DFT results

According to PBE+D3(BJ), CGe2O2 (space group I-4m2, No. 119) has a unit cell dimension a of 3.139 Å, a unit cell dimension c of 12.44 Å, a ρ_calc of 5.128 g/cc, an average distance from each atom to its closest neighbor of 1.854 Å and a mean layer spacing of 6.220 Å.

According to DFT (PBE), Hg substituting for In in Cu2InAlO4 (space group R-3m) (1 in 4) has a unit cell dimension a of 3.115 Å, a unit cell dimension c of 35.21 Å, a mean dopant–neighbour distance over the 6 closest atoms of 2.292 Å and a ΔV_atom/V_atom of 0.883 %.

At the DFT (PBEsol) level, a C dopant on a N site (C_{N}) (site 2 of 2) in β-silicon nitride (site fraction 1/16) shows a unit cell dimension a of 7.642 Å, a unit cell dimension c of 2.929 Å, a mean dopant–neighbour distance over the 3 closest atoms of 1.803 Å and a ΔV_atom/V_atom of 1.310 %.

At the PBE+D3(BJ) level, GaS (gallium(II) sulfide) (space group R-3m, No. 166) shows a unit cell dimension a of 3.617 Å, a unit cell dimension c of 23.08 Å, a ρ_calc of 3.879 g/cc, an average distance from each atom to its closest neighbor of 2.358 Å and a mean layer spacing of 7.693 Å. Experimentally, GaS (R-3m) has a = 3.605, c = 23.45 Å (3-layer polytype, powder X-ray diffraction). Experimentally, GaS (P63/mmc) has a density of 3.86 g/cm³ (298 K).

According to DFT (PBE), As2In4NP (space group Cm, No. 8) has a unit cell dimension a of 13.67 Å, a cell parameter along the b axis of 4.127 Å, a unit cell dimension c of 7.175 Å, a ρ_calc of 5.458 g/cc, an average distance from each atom to its closest neighbor of 2.410 Å and a conventional-cell β of 100.5 deg.

According to DFT (PBEsol), B substituting for C in zinc-blende SnC (space group F-43m) (25% B) has a unit cell dimension a of 5.093 Å, a mean dopant–neighbour distance over the 4 closest atoms of 2.220 Å and a ΔV_atom/V_atom of 3.602 %.

According to DFT (PBE), TiCoNi2Al2 (space group P3m1) has a unit cell dimension a of 4.110 Å, a unit cell dimension c of 5.101 Å, a ρ_calc of 6.190 g/cc, an average distance from each atom to its closest neighbor of 2.509 Å and a minimum nearest-neighbour distance of 2.499 Å.

According to PBE+D3(BJ), a Cl dopant on a Se site (Cl_{Se}) in ordered ReS1.5Se0.5 (space group Pm, No. 6) (site fraction 1/4) has a unit cell dimension a of 5.870 Å, a cell parameter along the b axis of 3.015 Å, a unit cell dimension c of 6.461 Å, a mean dopant–neighbour distance over the 3 closest atoms of 2.782 Å and a ΔV_atom/V_atom of 1.007 %.

At the DFT (PBE) level, Hg2Sr3 (space group P4/mbm, No. 127) shows a unit cell dimension a of 9.112 Å, a unit cell dimension c of 4.492 Å, a ρ_calc of 5.912 g/cc, an average distance from each atom to its closest neighbor of 3.465 Å and a minimum nearest-neighbour distance of 3.454 Å. Experiment gives Hg2Sr3 (P4/mbm) a = 8.883, c = 4.553 Å (U3Si2 type).

At the DFT (r2SCAN) level, SrHfO3 (strontium hafnate) (space group Cmcm, No. 63) shows a unit cell dimension a of 8.114 Å, a cell parameter along the b axis of 8.214 Å and a unit cell dimension c of 8.155 Å.

At the DFT (PBEsol) level, TiNbGe4 (space group F222) shows a unit cell dimension a of 4.987 Å, a cell parameter along the b axis of 8.574 Å, a unit cell dimension c of 8.808 Å, a ρ_calc of 7.607 g/cc, an average distance from each atom to its closest neighbor of 2.622 Å and a minimum nearest-neighbour distance of 2.615 Å.

According to DFT (PBEsol), a N dopant on a C site (N_{C}) in zinc-blende titanium carbide (space group F-43m, No. 216) (N doping level: 6.25%) has a unit cell dimension a of 4.673 Å, a mean dopant–neighbour distance over the 4 closest atoms of 1.997 Å and a ΔV_atom/V_atom of -0.692 %.

According to DFT (r2SCAN), AlNbO4 (space group Pbcn) has a unit cell dimension a of 4.478 Å, a cell parameter along the b axis of 11.30 Å and a unit cell dimension c of 4.759 Å.

According to DFT (PBEsol), a Si dopant on a Ga site (Si_{Ga}) in θ-CuGa2 (space group P4/mmm, No. 123) (site fraction 1/16) has a unit cell dimension a of 2.813 Å, a unit cell dimension c of 5.758 Å, a mean dopant–neighbour distance over the 9 closest atoms of 2.635 Å and a ΔV_atom/V_atom of -0.304 %.

According to DFT (PBE), AlAsInP (space group Pmm2, No. 25) has a unit cell dimension a of 4.112 Å, a cell parameter along the b axis of 12.49 Å, a unit cell dimension c of 5.793 Å, a ρ_calc of 4.147 g/cc, an average distance from each atom to its closest neighbor of 2.481 Å and an average nearest-neighbor distance around As (CN = 4) of 2.603 Å.

At the DFT (PBE) level, ordered Ta0.5Nb1.5C (space group P3m1, No. 156) shows a unit cell dimension a of 3.132 Å and a unit cell dimension c of 9.959 Å.

At the DFT (r2SCAN) level, CoGeNiSi3 (space group R3m, No. 160) shows a unit cell dimension a of 3.816 Å, a unit cell dimension c of 18.76 Å, a ρ_calc of 5.780 g/cc, an average distance from each atom to its closest neighbor of 2.311 Å and a minimum nearest-neighbour distance of 2.275 Å.

At the DFT (PBE) level, a Ga dopant on an Al site (Ga_{Al}) in AlIn2Sb3 (space group P3m1, No. 156) (site fraction 1/4) shows a unit cell dimension a of 4.598 Å, a unit cell dimension c of 11.26 Å, a mean dopant–neighbour distance over the 4 closest atoms of 2.757 Å and a ΔV_atom/V_atom of 0.015 %.

According to DFT (PBEsol), a Sb dopant on a Ge site (Sb_{Ge}) (4-fold site) in ordered Sn1.5Ge1.5N4 (space group Imm2, No. 44) (site fraction 1/6) has a unit cell dimension a of 6.131 Å, a cell parameter along the b axis of 6.270 Å, a unit cell dimension c of 8.727 Å, a mean dopant–neighbour distance over the 4 closest atoms of 2.118 Å and a ΔV_atom/V_atom of 3.205 %.

According to DFT (PBE), a Ge dopant on a P site (Ge_{P}) in AlGaPSb (space group I212121, No. 24) (Ge doping level: 12.5%) has a unit cell dimension a of 5.843 Å, a cell parameter along the b axis of 5.842 Å, a unit cell dimension c of 11.90 Å, a mean dopant–neighbour distance over the 4 closest atoms of 2.483 Å and a ΔV_atom/V_atom of 0.793 %.

According to DFT (PBEsol), ordered Ge1.5Si1.5N4 (space group P-6, No. 174) has a unit cell dimension a of 7.832 Å and a unit cell dimension c of 2.994 Å.

According to DFT (PBEsol), C3NbTa2 (space group I4/mmm, No. 139) has a unit cell dimension a of 3.140 Å, a unit cell dimension c of 13.34 Å, a ρ_calc of 12.40 g/cc, an average distance from each atom to its closest neighbor of 2.205 Å and a minimum nearest-neighbour distance of 2.189 Å.

At the DFT (PBEsol) level, B substituting for Si in SnSi3Ge4 (space group P-43m) (1 in 12) shows a unit cell dimension a of 5.638 Å, a mean dopant–neighbour distance over the 4 closest atoms of 2.138 Å and a ΔV_atom/V_atom of -2.643 %.

According to DFT (PBE), B1 lutetium nitride has a unit cell dimension a of 4.752 Å, a ρ_calc of 11.70 g/cc, an average distance from each atom to its closest neighbor of 2.376 Å and a minimum nearest-neighbour distance of 2.376 Å. When it is measured, a = 4.76 Å and the density is 11.6 g/cm³.

At the DFT (r2SCAN) level, Au substituting for Ru (site 5 of 6) in Ru2PtAg (space group P3m1) (16.7% Au) shows a unit cell dimension a of 2.756 Å, a unit cell dimension c of 27.77 Å, a mean dopant–neighbour distance over the 12 closest atoms of 2.842 Å and a ΔV_atom/V_atom of 2.440 %.

According to PBE+D3(BJ), a Sb dopant on a Se site (Sb_{Se}) in ordered WS1.75Se0.25 (space group P3m1, No. 156) (site fraction 1/4) has a unit cell dimension a of 3.169 Å, a unit cell dimension c of 24.59 Å, a mean dopant–neighbour distance over the 3 closest atoms of 2.776 Å and a ΔV_atom/V_atom of 0.608 %.

According to DFT (LDA), Sn substituting for Bi in CdGeBi2 (space group P-4m2) (6.25% Sn) has a unit cell dimension a of 4.285 Å, a unit cell dimension c of 5.771 Å, a mean dopant–neighbour distance over the 4 closest atoms of 2.975 Å and a ΔV_atom/V_atom of -0.609 %.

According to DFT (PBE), a S dopant on an O site (S_{O}) (next to 6 Mg) in Mg2O3Zn (space group P-3m1, No. 164) (site fraction 1/27) has a unit cell dimension a of 3.064 Å, a unit cell dimension c of 7.462 Å, a mean dopant–neighbour distance over the 6 closest atoms of 2.327 Å and a ΔV_atom/V_atom of 3.159 %.

At the DFT (PBEsol) level, pyrite iron(II) disulfide shows a unit cell dimension a of 5.328 Å, a ρ_calc of 5.268 g/cc, an average distance from each atom to its closest neighbor of 2.191 Å and a minimum nearest-neighbour distance of 2.176 Å. In experiments on it, a = 5.417 Å (X-ray diffraction) and the density is 5.018 g/cm³ (pyrite).

According to PBE+D3(BJ), a Cl dopant on a S site (Cl_{S}) (site 4 of 7) in S7SeV2W2 (space group Pm, No. 6) (Cl doping level: 7.14%) has a unit cell dimension a of 5.488 Å, a cell parameter along the b axis of 3.163 Å, a unit cell dimension c of 11.94 Å, a mean dopant–neighbour distance over the 3 closest atoms of 2.417 Å and a ΔV_atom/V_atom of 0.016 %.

At the DFT (PBEsol) level, löllingite-type ruthenium diarsenide shows a unit cell dimension a of 5.433 Å, a cell parameter along the b axis of 6.170 Å and a unit cell dimension c of 2.966 Å. Experiment gives RuAs2 (Pnnm) a = 5.428, b = 6.183, c = 2.969 Å (diffraction, on the paper's own axes).

At the DFT (PBEsol) level, Mg6S2Se3Te (space group P3m1, No. 156) shows a unit cell dimension a of 4.190 Å and a unit cell dimension c of 20.49 Å.